Ti2Te (space group Pnnm)
functional: r2SCAN meta-GGA
electronic density of states at the Fermi level N(E_F): 0.64 per eV per atom

Hf4PtZn3 (space group Pmm2, no. 25)
functional: r2SCAN meta-GGA
calculated band gap E_g: 0.00 eV

CuMg3Pd2 (space group P4/mmm, no. 123)
functional: r2SCAN meta-GGA
width of the hyperbolic frequency range: 0.00 eV
mean interband ε″ (800–2500 nm): 22

CsIn2NpCl6 (space group R3)
functional: r2SCAN+rVV10
density-of-states mass of conduction electrons: 18 m₀
effective density of states at the conduction band edge at 300 K: 1.9e+21 per cm³
splitting between the lowest CB and the next like-spin CB: 0.10 eV
ΔE from CBM to opposite-spin CBM: 0.57 eV
m_h* (DOS): 17 m₀
effective density of states in the valence band at 300 K: 1.8e+21 per cm³

YRh4Ga6 (space group P-6m2)
functional: r2SCAN meta-GGA
Y-4d N(E_F) per eV per Y atom: 0.44
Rh-4d N(E_F) per eV per Rh atom: 0.38
Ga-4s N(E_F) per eV per Ga atom: 0.040
Ga-4p N(E_F) per eV per Ga atom: 0.26

rhombohedral cesium germanium tribromide (space group R3m, no. 160)
functional: r2SCAN+rVV10
bulk modulus: 15 GPa

CsGdSSe (space group P-6m2, no. 187)
functional: r2SCAN+rVV10 shifted to the HSE06 gap
n_∞: 2.26
ε_∞: 5.09
index of refraction n for 589 nm light: 2.39
long-wavelength refractive-index anisotropy: 0.071
birefringence at 589 nm: 0.102
Abbe number: 11

Bi3Sb2SeY6 (space group C2/m, no. 12)
functional: r2SCAN+rVV10
E_form: -1.38 eV atom⁻¹

cobalt disilicide (space group Cmce, no. 64)
functional: r2SCAN meta-GGA
dip position in the reflection spectrum: 500 nm
reflectivity at the bottom of the spectral dip: 35 %

Pb2TiVO6 (space group I4mm)
functional: r2SCAN+U
Néel temperature T_N: 10 K
magnetic transition temperature from mean-field theory (MFT): 24 K
Weiss temperature: -20 K
bandwidth of the spin-wave dispersion: 13 meV
maximum magnon velocity: 7.3 km/s

O2Rb2Sn (space group P-1, no. 2)
functional: r2SCAN meta-GGA
mean atomic volume: 24.6 Å³/atom
measured: O2Rb2Sn (P212121): volume = 24.10 Å³/atom (diffraction)

Nb2Ti3 (space group I4/mmm, no. 139)
functional: r2SCAN meta-GGA
plasma energy: 3.57 eV
root-mean-square Fermi velocity: 2.75 ×10⁵ m/s
ρλ: 11.6 ×10⁻¹⁶ Ω m²
smallest intraband plasma frequency: 2.91 eV
max. plasma freq.: 3.86 eV
ρ_0λ along the best axis: 10.1 ×10⁻¹⁶ Ω m²

GaSi3Y3 (space group Imm2, no. 44)
functional: r2SCAN meta-GGA
mean net atomic charge of Y from Bader analysis: 1.54 e
mean net atomic charge of Ga from Bader analysis: -0.79 e
mean net atomic charge of Si from Bader analysis: -1.27 e

AlHf5Sn2 (space group I4/mcm, no. 140)
functional: r2SCAN meta-GGA
Hf-5d N(E_F) per eV per Hf atom: 1.14
Al-3p N(E_F) per eV per Al atom: 0.15
Sn-5s N(E_F) per eV per Sn atom: 0.013
Sn-5p N(E_F) per eV per Sn atom: 0.14

P4Pd4Ti5 (space group I4/m, no. 87)
functional: r2SCAN meta-GGA
Ti-3d N(E_F) per eV per Ti atom: 1.05
Pd-4d N(E_F) per eV per Pd atom: 0.27
P-3p N(E_F) per eV per P atom: 0.13

CrFe4Ti5 (space group P4/mmm, no. 123)
functional: r2SCAN meta-GGA
interband ε_2 at 0.5 eV: 33
interband ε_2 at 0.75 eV: 21
interband ε_2 at 1 eV: 20
interband ε_2 at 1.25 eV: 23
interband ε_2 at 1.5 eV: 24
interband ε_2 at 2 eV: 34

Cu2Ga3Zr2 (space group Cmcm, no. 63)
functional: r2SCAN meta-GGA
mean Zr Bader volume: 15.4 Å^3
mean Cu Bader volume: 14.3 Å^3
mean Ga Bader volume: 18.2 Å^3

CoRh4Pt (space group P4/mmm)
functional: r2SCAN meta-GGA
DOS at the Fermi level (SOC included): 1.37 per eV per atom
cohesion energy calculated with SO coupling: 5.12 eV atom⁻¹

Ca3NiCu2Al6 (space group R-3m)
functional: r2SCAN meta-GGA
Ca-3d N(E_F) per eV per Ca atom: 0.31
Ni-3d N(E_F) per eV per Ni atom: 0.38
Cu-3d N(E_F) per eV per Cu atom: 0.083
Al-3p N(E_F) per eV per Al atom: 0.33

Ag2B2HfO6 (space group C2/m, no. 12)
functional: r2SCAN meta-GGA
energy spacing of the two uppermost valence bands: 0.05 eV

AgPt2 (space group P-3m1, no. 164)
functional: r2SCAN meta-GGA
elastic tensor component C11: 356 GPa
elastic tensor component C12: 161 GPa
elastic tensor component C13: 141 GPa
elastic tensor component C33: 285 GPa
elastic tensor component C44: 31.9 GPa
elastic tensor component C14: -12.4 GPa

Ac3MnN8Re2 (space group P-3m1, no. 164)
functional: r2SCAN meta-GGA
electron occupation of the 5d subshell per rhenium atom: 4.3
centre of gravity of the occupied Re 5d states with respect to the Fermi energy: -6.53 eV
electron occupation of the 2p subshell per nitrogen atom: 3.9
centre of gravity of the occupied N 2p states with respect to the Fermi energy: -4.83 eV

Cl4GeNaTl (space group P21/m, no. 11)
functional: r2SCAN+rVV10
E_form: -1.30 eV atom⁻¹

CoVO4 (space group C2/m)
functional: r2SCAN+U
effective mass of electrons: 2.30 m₀